- anticotunnite Li2O, +1.5% equibiaxial strain in (100): PBEsol calculated direct gap Eg,dir 5.348 eV
- LiNO3 in R-3c, +1.5% uniaxial strain along [1-100]: HSE06@PBE calculated direct gap Eg,dir 5.574 eV
- Pb5CdSe3Te3 in P3m1, no. 156, -3% equibiaxial strain in (11-20): rev-vdW-DF2 calculated direct gap Eg,dir 0.497 eV
- Au2Se in Pn-3m, no. 224: M11 calculated direct gap Eg,dir 8.000 eV
- ScBr2I in C2/m, no. 12, -1.2% equibiaxial strain in (001): RS-DDH calculated direct gap Eg,dir 4.404 eV
- MgAgScSe3 in Cm, no. 8, lattice parameters set to MgAgGaSe3 values: PBEsol calculated direct gap Eg,dir 1.734 eV
- HfTi2SnS8 in P3m1, no. 156, under 3 GPa: HSE06+D3 calculated direct gap Eg,dir 1.213 eV, directionally averaged hole effective mass (harmonic mean) 0.773 m0
- Ag3TlTiS4 in P-43m, no. 215: RS-DDH calculated direct gap Eg,dir 3.240 eV
- Hg2SiSe4 in I-42m, on the lattice of Hg2SiS4: DD-RSH-CAM calculated direct gap Eg,dir 1.966 eV
- LuGaCl6 in C2: HSE06+D3 calculated direct gap Eg,dir 5.131 eV, median optical transition energy 10.54 eV
- delafossite CuGaO2, uniaxial strain ε = +1.5% along [11-20]: HSE06 calculated direct gap Eg,dir 3.747 eV, E_strain 1.449 meV per atom, uniaxial normal stress (compression negative) 3.022 GPa [measured: unstrained CuGaO2 (Pna21): band gap = 1.47 eV (powder, diffuse reflectance absorption edge)]
- Pb7STe6 in C2/m, -0.5% biaxial strain in the (001) plane: r2SCAN calculated direct gap Eg,dir 0.928 eV
- AlGa3P2As2 in R3m, no. 160: HSE06 calculated direct gap Eg,dir 1.958 eV
- 8H-SiC in P63mc: r2SCAN calculated direct gap Eg,dir 3.287 eV [measured: SiC (cubic, F-43m): smallest direct gap = 6.0 eV (300 K)]
- B1 YN: RS-DDH calculated direct gap Eg,dir 1.302 eV [measured: smallest direct gap = 1.45 eV (powder, optical absorption edge)]
- In2HfBr2I4 in C2/m, -3% biaxial strain in the (100) plane: HSE12s calculated direct gap Eg,dir 2.804 eV